| Compound | Space group | Method | Volume per atom [A^3/atom] | measured |
|---|---|---|---|---|
| NbS3 | P21/m | r2SCAN+rVV10 | 18 | - |
| K2UTe3 | C2/m | r2SCAN+rVV10 | 37 | volume = 37.38 Å³/atom (diffraction) |
| tetragonal ordered Hg0.5Cd0.5Te | P-4m2 | DFT-PBE | 37 | - |
| orthorhombic NaHfI5 | Fddd | DFT-r2SCAN | 43 | - |
| Pd6AlGe2 | P-62m | DFT-PBE | 15 | - |
| cubic magnesium telluride | Fm-3m | DFT-HSE06 | 26 | MgTe (P63mc): volume = 33.00 Å³/atom (diffraction) |
| KBaCrF6 | P63mc | r2SCAN+U | 15 | - |
| monoclinic CoOsSb4 | C2/m | DFT-r2SCAN | 21 | - |